DFT results

crystal	space group	case	measured	theory	remark	result
pyrochlore-type Zr2La2O7	-	-	formation enthalpy = -4102 kJ/mol (powder, 298 K, high-temperature oxide melt drop solution calorimetry)	DFT (PBEsol)	-	ΔHf -3.62 eV/atom
GeSi3C3Sn	No. 25	V_C^0 (3-fold site), 32-atom cell, from the pure elements	-	PBE+D3(BJ)	doubtful: it includes the strain energy of another functional's geometry	formation energy 1.90 eV
TaMoN	P4/nmm	(100) surface, 6.1 Å film	-	DFT (r2SCAN)	doubtful: it includes the strain energy of another functional's geometry	E_surf 3.31 J m-2
AlBN2	No. 160	(11-20)-oriented surface, 8.5 Å film	-	DFT (PBEsol)	-	electron affinity 2.66 eV
CsCl-type AlRu	-	-	-	DFT (PBE)	-	density of states within about 0.2 eV of the Fermi energy 0.805 states/eV per atom; mean Fermi velocity ⟨vF⟩ 5.485 10⁵ m/s
ordered Ge0.5Si0.5O2	No. 14	(001)-oriented surface, 9.4 Å film	-	DFT (PBEsol)	-	E_surf 1.81 J m-2
2H-WSSe	-	sheet, 4 layers	-	PBE+D3(BJ)	-	mean nearest-neighbor separation 2.453 Å; z_max − z_min of the atomic positions 21.99 Å; average interlayer spacing 6.240 Å
Co3Ge2SeS	No. 160	-	-	WC	doubtful: the cell and its end members may not have kept one structure	mixing enthalpy with respect to R-3m Co3Ge2Se2 and R-3m Co3Ge2S2 -2.928 meV atom⁻¹
PtSnS3Se	No. 156	Sb_Pt, under -0.8% of biaxial strain in the (0001) plane (on the ordered crystal's own axes), 11.1% Sb	-	PBE+D3(BJ)	-	cell parameter a 3.618 Å; lattice parameter c 11.15 Å; mean dopant-site bond length (CN = 6) 2.572 Å; ΔV_atom/V_atom 0.177 %
ordered Zr0.5Ti0.5O2	No. 12	(001)-oriented surface, 12.9 Å film	-	DFT (PBEsol)	-	electron affinity 5.25 eV
MgCl2	Pna21	-	MgCl2 (R-3m): formation enthalpy = -644 kJ/mol (298 K)	DFT (r2SCAN)	-	ΔHf -2.05 eV/atom
SnPtS4	Imma	-	-	DFT (PBEsol)	-	cell parameter a 7.107 Å; unit cell dimension b 7.313 Å; lattice parameter c 10.10 Å
SnCd2O4	-	(010) film, about 10 Å thick, with Zn for the outermost Cd	-	hybrid DFT (HSE06)	-	calculated minimum vertical band gap 2.535 eV
monoclinic CoGe	No. 12	(110)-oriented surface, 7.1 Å film	-	PET-OMat-S (machine-learned potential)	-	E_surf 1.45 J m-2
NiTa2Se5	No. 63	-	-	PBE+D3(BJ)	-	density of states within about 0.4 eV of the Fermi energy 0.263 states/eV per atom
BAlAsSb	No. 160	(11-20)-oriented surface, 7.8 Å film	-	HSE03	-	calculated minimum vertical band gap 1.361 eV